Simulation summary

| compound | symmetry | system | functional | remark | result | experimental value |
|---|---|---|---|---|---|---|
| Al2CuPt | I-4m2 | - | LDA | doubtful: it includes the strain energy of another functional's geometry | formation energy -0.62 eV per atom | - |
| AlCuRu2 | P4/mmm | - | GGA-PBEsol | without LO-TO splitting | highest-frequency Γ mode without LO–TO splitting 351 cm^-1 | - |
| TiWSiGe3 | C2 | - | PET-OMAD-S (machine-learned potential) | - | modulus of rigidity (Hill average) 101.0 GPa; E_VRH 249.5 GPa; ν (Hill average) 0.234; longitudinal wave velocity of the polycrystalline aggregate 5.700 km s⁻¹; transverse acoustic velocity vT in polycrystalline form 3.357 km s⁻¹; Debye temperature ΘD from the average sound velocity 451.7 K | - |
| CsPb2F5 | I4/mmm | - | optB86b-vdW | doubtful: it includes the strain energy of another functional's geometry | formation energy -2.57 eV per atom | - |
| AlInP2 | I-42d | - | r2SCAN-L | - | volume 22.8 Å^3/atom | - |
| BiIrZr | F-43m | - | HSE | - | computed band-gap energy 0.92 eV | - |
| orthorhombic MgSiN2 | Pna21 | +2.25% biaxial strain in the (100) plane | HSE | - | computed smallest direct gap 5.657 eV | MgSiN2 (Pna21): smallest direct gap 6.35 eV (film, optical transmittance) |
| GaIn2TeSe2 | P3m1 | - | PET-OMAD-S+D3(BJ) (machine-learned potential) | - | formation energy -0.35 eV per atom | - |
| L10 PdMn | P4/mmm | - | HISS | - | electronic density of states near the Fermi level (within about 0.4 eV) 0.228 states/eV per atom; largest single-site spin moment (m_max) 4.611 μ_B | PdMn (CuAuI type, P4/mmm): ordered moment 4.4 μB (for Mn, 298 K, neutron diffraction) |
| Al2InSc2N5 | R-3m | - | HSE | - | computed band-gap energy 1.98 eV | - |
| SnScTe | P4/nmm | - | GGA-PBEsol | - | B0 68 GPa | - |
| silica | C2/m | - | r2SCAN+D3(BJ) | doubtful: it includes the strain energy of another functional's geometry | formation energy -2.88 eV per atom | SiO2 (alpha, P3121): formation enthalpy -910.94 kJ/mol (298 K) |
| Al3Au5PdZr3 | Imm2 | - | r2SCAN+SOC | doubtful: it includes the strain energy of another functional's geometry | formation energy -0.66 eV per atom | - |
| SrHfF6 | R-3m | - | r2SCAN+rVV10 | doubtful | mh* (harmonic average over directions) 2.876 m0 | - |
| TiSi3C4 | Pmm2 | - | r²SCAN | - | formation energy -0.26 eV per atom | - |
| HgBaAsH | P4/nmm | ε_biax = -1.5% in the (001) plane | r²SCAN | - | lowest zone-centre optic mode frequency (negative when imaginary) 12.64 cm^-1 | - |